Computed values

According to PBE, cubic iron triantimonide (space group Im-3) has an atomic volume of 24 Å^3/atom.
As measured, HfO2 (P21/c) has a Debye temperature of 484 K (polycrystal, from elastic constants, from sonic-resonance elastic moduli). At the PET-MAD-S 1.6+D3(BJ) (machine-learned potential) level, cubic hafnia (space group Pa-3) shows a longitudinal wave velocity of the polycrystalline aggregate of 6.263 km s⁻¹, a vt (polycrystal) of 3.269 km s⁻¹ and a Debye temperature from elastic wave velocities of 484.3 K.